Computed values

At the PBEsol level, a film, in (001) orientation, of NiGe (about 9 Å thick, with aluminum in place of the outermost germanium) shows an E_vac − EF of 4.1 eV. According to BLYP, GaAlNAs (R3m) has a density of electronic states g(E) within roughly 0.4 eV on either side of the Fermi level of 0.144 states/eV per atom. According to rev-vdW-DF2, HfNbTi2O8 (P422) (remark: doubtful: it includes the strain energy of another functional's geometry) has a formation enthalpy of -3.2 eV atom⁻¹. At the PBE level, Zr3Ti2VC6 (C2/m) shows a formation enthalpy of -0.8 eV atom⁻¹. According to SCAN, RbSrAu10 (P6/mmm) (remark: doubtful: it includes the strain energy of another functional's geometry) has an E_mix (ref. RbAu5 and SrAu5, both P6/mmm) of 9.062 meV/atom. At the PW91+U level, LaGd3Pt4Bi4 (P-43m) shows a magnetic moment per atom of 1.8 μB per atom. At the PBEsol level, a neutral As vacancy defect (Vac_As) in Ga3AsSb2 (Imm2) (periodic cell with 30 atoms) shows an average outward movement of the atoms coordinating the defect site of -0.253 Å and a maximum host-atom displacement of 0.564 Å. According to PBE, a (110)-oriented surface of YInN2 (P4/mmm) (11.9 Å thick layer) (remark: doubtful: it includes the strain energy of another functional's geometry) has a γ_surf of 0.7 J m-2. At the PBEsol level, Bi incorporated on the Ca sublattice (Bi_Ca) in CaPbS2 (R-3m) (on 1 of 7 sublattice sites) shows an a-axis lattice constant of 4.062 Å, a cell parameter along the c axis of 20.50 Å, an average distance from the dopant site to its 6 nearest neighbors of 2.837 Å and a relative variation of the volume per atom of 0.744 %. According to PBEsol, a neutral N vacancy defect (Vac_N) (site 5 of 8) in GeSi2N4 (Pm) (periodic cell with 28 atoms) has a calculated maximum bandgap in the neighbourhood of the Fermi energy of 1.465 eV and a calculated E_gap (HOMO-LUMO) of 0.000 eV. At the PBE level, ordered Ga0.4Al0.6Sb (Cm) shows a formation enthalpy of -0.2 eV atom⁻¹. According to r²SCAN, MgMn6Ge6 (P6/mmm) has a magnetic moment per atom of 1.1 μB per atom. As measured, MgMn6Ge6 (P6/mmm) has a saturation moment per atom of 0.9385 μB (polycrystal, in a saturating field, 5 K, magnetisation at 9 T). At the rev-vdW-DF2 level, a freestanding sheet of α-GeS (2L) shows a cleaving energy of 0.5 J m-2. According to PBE, CoNiAl2 (P4/mmm) has a density of electronic states g(E) within roughly 0.4 eV on either side of the Fermi level of 0.485 states/eV per atom, a spin polarization near the Fermi level of 12.43 % and a largest atomic spin magnetic moment of 0.536 Bohr magnetons. According to Stillinger-Weber (force field), Hg3ZnS2Te2 (Cm) has a B0 of 61 GPa. At the MACE-MPA-0 (machine-learned potential) level, Ga2ScAlO6 (P1) shows a vt (polycrystal) of 3.592 km/s and an elastic-constant Debye temperature TD of 535.6 K. According to rev-vdW-DF2, the (110) surface of YAl2N3 (Cmc21) (10.0 Å film) has an electron affinity of 2.2 eV. According to LDA, TaNbCN (P3m1) (remark: doubtful: it includes the strain energy of another functional's geometry) has a formation enthalpy of -0.9 eV atom⁻¹. At the PBEsol level, tetragonal WSi2 (I4/mmm) shows an a-axis lattice constant of 3.204 Å and a cell parameter along the c axis of 7.819 Å. Experimentally, WSi2 (I4/mmm) has a = 3.218, c = 7.896 Å (MoSi2 type). At the PBE+D3(BJ) level, a (001)-oriented surface of perovskite LaLuO3 (8.7 Å thick layer) shows a valence band maximum below the vacuum level of 5.0 eV. According to HSE06, P substituting for C (site 2 of 4) in 8H-SiC (P63mc) (12.5% P) (remark: doubtful) has a net spin magnetization integrated over the cell of 0.040 Bohr magnetons and a largest atomic spin magnetic moment of 0.002 Bohr magnetons. At the PBE level, Pt substituting for Ag in AgTa2Sb3 (P-4m2) (1 in 4) shows a density of electronic states g(E) within roughly 0.4 eV on either side of the Fermi level of 0.514 states/eV per atom. According to optB88-vdW, a freestanding sheet of HfTe2 (P-3m1) (2L) has a cleaving energy of 0.4 J m-2. According to PBE, RuCuAl4 (R-3m) (remark: doubtful: it includes the strain energy of another functional's geometry) has a formation enthalpy of -0.3 eV atom⁻¹. According to PBEsol, a (10-10)-oriented surface of TiN (P63/mmc) (5.0 Å thick layer) has an average nearest-neighbor distance of 2.013 Å, a slab thickness d between the centres of the outermost atoms of 3.600 Å and a shortest interatomic distance of 1.994 Å. At the PBE level, B1 ZnO shows an a-axis lattice constant of 4.338 Å, a mass per unit volume of 6.619 g/cm^3, an average nearest-neighbor distance of 2.169 Å and a mean Zn–neighbor distance (6 nearest neighbors) of 2.169 Å. Experimentally, ZnO (Fm-3m) has a = 4.275 Å (rocksalt, high-pressure phase, X-ray diffraction) and a density of 6.91 g/cm³ (rock salt). At the PBEsol level, GaAlO3 (R3m) shows a calculated maximum bandgap in the neighbourhood of the Fermi energy of 2.656 eV and a calculated E_gap (HOMO-LUMO) of 2.656 eV. Experimentally, GaAlO3 (alloy, R-3c) has a band gap of 6.45 eV (film, XPS energy-loss onset). According to GFN1-xTB (tight binding), GeC7 (Amm2) has a V/N of 7 A^3/atom. At the rVV10 level, As substituting for Te (site 6 of 7) in W4SeTe7 (Cm) (1 in 14) (remark: doubtful) shows a net spin magnetization integrated over the cell of 0.161 Bohr magnetons and a largest atomic spin magnetic moment of 0.023 Bohr magnetons. According to PBE+D3(BJ), As substituting for S (next to 3 Hf) in HfZrS2Se2 (P3m1) (under +2.4% of biaxial strain in the (0001) plane, 1 in 8) has an a-axis lattice constant of 3.759 Å, a cell parameter along the c axis of 11.58 Å, an average distance from the dopant site to its 3 nearest neighbors of 2.658 Å and a relative variation of the volume per atom of -0.948 %. According to PBE, a (110)-oriented surface of zinc-blende AlSb (19.8 Å thick layer) has a valence band maximum below the vacuum level of 4.8 eV. When the (110) surface of AlSb (F-43m) is measured, the ionisation energy is 5.22 eV (single crystal, (110) face, 2e+17 carriers per cm³, 300 K, p-type, photoemission threshold). According to HSEsol, NaScCl4 (Pbcn) has a calculated maximum bandgap in the neighbourhood of the Fermi energy of 5.342 eV and a calculated E_gap (HOMO-LUMO) of 5.342 eV.